Q: What does r²SCAN give for VCoP (space group #62)?
A: The formation energy is -0.84 eV atom⁻¹.

Q: What does r²SCAN give for La5Pb3C (space group #193)?
A: The formation energy is -0.70 eV atom⁻¹.

Task: estimate the r²SCAN result for NaCdSn (space group #44).
Answer: formation energy -0.22 eV atom⁻¹

Q: What does r²SCAN give for BaPdSn (space group P21/c)?
A: The formation energy is -0.83 eV atom⁻¹.

Q: What does vdW-DF-cx give for Bi2GeTe4 (space group #166)?
A: The formation energy is -0.18 eV atom⁻¹.
In experiments on it, the formation enthalpy is -149.8 kJ/mol, or -0.2218 eV/atom (powder, 298 K, EMF of concentration cells).

Task: estimate the r²SCAN result for Mg8V5O16 (space group #1).
Answer: formation energy -2.80 eV atom⁻¹

Q: What does r2SCAN+rVV10 give for AgCuCdSiTe4 (space group #82)?
A: The formation energy is -0.19 eV atom⁻¹.

Task: estimate the r²SCAN result for TaVO4 (space group #109).
Answer: formation energy -2.94 eV atom⁻¹

Q: What does r²SCAN give for scandium dodecaboride (ScB12) (space group #225)?
A: The formation energy is -0.23 eV atom⁻¹.

Task: estimate the r²SCAN result for AgCuGa2O4 (space group #187).
Answer: formation energy -1.46 eV atom⁻¹

Task: estimate the r²SCAN result for Mg3SbN (space group Pm-3m).
Answer: formation energy -0.75 eV atom⁻¹

Task: estimate the r²SCAN result for ScTaC (space group #59).
Answer: formation energy -0.62 eV atom⁻¹

Q: What does r2SCAN+rVV10 give for arsenopyrite-type FeAsTe?
A: The formation energy is -0.15 eV atom⁻¹.

Q: What does HSE06 give for tin tungstate (SnWO4) (space group #52)?
A: The formation energy is -1.83 eV atom⁻¹.
In experiments on SnWO4 (phase not stated), the formation enthalpy is -1163 kJ/mol (298 K).

Q: What does r2SCAN+U give for Ti2V2O7 (space group #12)?
A: The formation energy is -2.86 eV atom⁻¹.

Q: What does r²SCAN give for CrTiVTe4 (space group #8)?
A: The formation energy is -0.65 eV atom⁻¹.